h-holmium manganite was studied in r2SCAN0, where its unit-cell parameter a equals 6.070 Å and its c-axis lattice parameter equals 11.338 Å. Measurements on it find a = 6.14, c = 11.415 Å (polycrystal, X-ray diffraction). CoGa3 in P42/mnm was studied in MS2, where its unit-cell parameter a equals 6.167 Å and its c-axis lattice parameter equals 6.367 Å. In experiments on CoGa3 (P42/mnm), a = 6.26, c = 6.26 Å (diffraction). BeAlSiO4(OH) in P21/c was studied in PBE0, where its unit-cell parameter a equals 4.631 Å, its unit-cell edge length b equals 14.338 Å, its c-axis lattice parameter equals 4.777 Å and its β equals 100.28 °. When it is measured, c = 4.633 Å (euclase, monoclinic, single crystal, 300 K, P21/a setting, single-crystal XRD, on the paper's own axes). Within AM05, skutterudite rhodium triantimonide is found to have a unit-cell parameter a of 9.241 Å. When it is measured, a = 9.232 Å (CoAs3 type). Within rev-vdW-DF2, siderite (FeCO3) in R-3c is found to have a unit-cell parameter a of 4.689 Å and a c-axis lattice parameter of 15.131 Å. In experiments on it, a = 4.69, c = 15.42 Å (siderite, powder, natural mineral in iron ore, XRD Rietveld refinement). holmium orthoferrite (HoFeO3) was studied in HSEsol, where its unit-cell parameter a equals 5.531 Å, its unit-cell edge length b equals 7.515 Å and its c-axis lattice parameter equals 5.201 Å. As measured, it has a = 5.582, b = 7.585, c = 5.268 Å (orthorhombic perovskite, 7 K, Pnma setting, powder X-ray diffraction, on the paper's own axes). Within rev-vdW-DF2, Rh2Si in Pnma is found to have a unit-cell parameter a of 5.435 Å, a unit-cell edge length b of 3.947 Å and a c-axis lattice parameter of 7.416 Å. Measurements on it find a = 5.41, b = 3.93, c = 7.38 Å (X-ray diffraction, on the paper's own axes). inverse spinel nickel ferrite in Imma was studied in r2SCAN+D3 (remark: D3 may have made this false), where its unit-cell parameter a equals 5.872 Å, its unit-cell edge length b equals 5.871 Å and its c-axis lattice parameter equals 8.243 Å. Within HSEsol, Ag2In2GeSe6 in Cc is found to have a unit-cell parameter a of 12.717 Å, a unit-cell edge length b of 7.501 Å, a c-axis lattice parameter of 12.651 Å and a β of 109.49 °. In experiments on it, a = 12.692, b = 7.492, c = 12.644 Å (on the paper's own axes). orthorhombic potassium thioantimonate was studied in r2SCAN meta-GGA, where its unit-cell parameter a equals 10.723 Å, its unit-cell edge length b equals 11.382 Å and its c-axis lattice parameter equals 7.721 Å. Measurements on it find a = 10.731, b = 11.279, c = 7.709 Å (powder, 295 K, synchrotron X-ray diffraction, on the paper's own axes). Within GGA-PBE, cotunnite-type CaH2 in Pnma is found to have a unit-cell parameter a of 5.901 Å, a unit-cell edge length b of 3.571 Å and a c-axis lattice parameter of 6.766 Å. Experimentally, it has a = 5.925, b = 3.581, c = 6.776 Å (diffraction, on the paper's own axes). Within GGA-PBE, tantalum pentachloride (TaCl5) in C2/m is found to have a unit-cell parameter a of 20.511 Å, a unit-cell edge length b of 19.087 Å, a c-axis lattice parameter of 6.633 Å and a β of 91.37 °. zirconium tungstate (ZrW2O8) in P213 was studied in HSE06+D3 (remark: D3 may have made this false), where its unit-cell parameter a equals 9.147 Å. When it is measured, a = 9.154 Å (cubic). Within r2SCAN+rVV10, Hf3Ge2 in P4/mbm is found to have a unit-cell parameter a of 7.096 Å and a c-axis lattice parameter of 3.687 Å. Experiment gives Hf3Ge2 (P4/mbm) a = 7.06, c = 3.72 Å (U3Si2 type). Li3Al2 in R-3m was studied in GGA-PBEsol, where its unit-cell parameter a equals 4.430 Å and its c-axis lattice parameter equals 14.011 Å. Experimentally, Li3Al2 (R-3m) has a = 4.482, c = 14.18 Å (powder X-ray diffraction). Within r2SCAN+rVV10, 1T-chromium ditelluride in P-3m1 is found to have a unit-cell parameter a of 3.837 Å and a c-axis lattice parameter of 6.116 Å. When it is measured, a = 3.796, c = 6.026 Å (1.6 K, neutron powder diffraction). Within optB86b-vdW, ZnCr2Se4 in Fd-3m is found to have a unit-cell parameter a of 10.517 Å. Measurements on it find a = 10.443 Å (cubic). Li2In2SiSe6 in Cc was studied in LAK, where its unit-cell parameter a equals 12.944 Å, its unit-cell edge length b equals 7.523 Å, its c-axis lattice parameter equals 12.903 Å and its β equals 109.87 °. Experiment gives it a = 12.621, b = 7.379, c = 12.58 Å (single crystal, 296 K, single-crystal diffraction, on the paper's own axes). TaCl3 in C2/m was studied in SCAN, where its unit-cell parameter a equals 6.171 Å, its unit-cell edge length b equals 9.833 Å, its c-axis lattice parameter equals 6.479 Å and its β equals 105.80 °. Within r2SCAN0, antifluorite rubidium sulfide is found to have a unit-cell parameter a of 7.746 Å. When it is measured, a = 7.65 Å. Within B3LYP, C in Fd-3m is found to have a unit-cell parameter a of 3.568 Å. In the lab, it shows a = 3.567 Å (diamond, natural diamond). Within BLYP, LBO (lithium triborate) is found to have a unit-cell parameter a of 8.569 Å, a unit-cell edge length b of 7.437 Å and a c-axis lattice parameter of 5.300 Å. As measured, LiB3O5 (Pna21) has a = 8.478, b = 7.398, c = 5.22 Å (98 K, diffraction, on the paper's own axes). Within vdW-DF3-opt2, C40 chromium disilicide in P6222 is found to have a unit-cell parameter a of 4.396 Å and a c-axis lattice parameter of 6.344 Å. Experiment gives it a = 4.431, c = 6.371 Å (hexagonal). Within GGA-PBE, hP12-tungsten diboride in P63/mmc is found to have a unit-cell parameter a of 3.017 Å and a c-axis lattice parameter of 14.060 Å. Experiment gives it a = 2.983, c = 13.879 Å (diffraction).